Computed values

CuPt-ordered GaInSb2; SevenNet-l3i5 (machine-learned potential); volume 33 Å^3/atom
Sr2Ba2Se3Te in #139; HSE; volume 36 Å^3/atom
BiKSSe in #10; HSE; volume 29 Å^3/atom
NbMo3Se6Te2 in P3m1, -1.6% biaxial strain in the (0001) plane; r2SCAN+D3(BJ); volume 21 Å^3/atom
CuO in Cmce, started as Cmc21; r2SCAN+rVV10; volume 10 Å^3/atom; vs experiment: CuO (C2/c): volume = 10.13 Å³/atom (diffraction)
NiSeTe in P213, at 5 GPa; GGA-PBEsol; volume 18 Å^3/atom
Au3Zr in #59, (010) plane strained biaxially by +3%; EAM (force field) (remark: doubtful: it relaxed to a cell whose proportions differ from the given one's by over 8%); volume 20 Å^3/atom
VW3Se5Te3 in P3m1; DFT-LDA (remark: doubtful); volume 21 Å^3/atom
Na2Sn2O5 in C2/m; r²SCAN; volume 16 Å^3/atom
α-tetrathiafulvalene (C6H4S4) in P21/c, at 6 GPa; r2SCAN+D3(BJ); volume 11 Å^3/atom; vs experiment: C6H4S4 (P21/c) at ambient pressure: volume = 13.85 Å³/atom (98 K, diffraction)
CuNi2Ru3 in #99, (001) plane strained biaxially by -0.75%; GGA-PBEsol; volume 12 Å^3/atom
Ru2Ta in #181, pressurized to 6 GPa; PET-MAD-S 1.6 (machine-learned potential); volume 15 Å^3/atom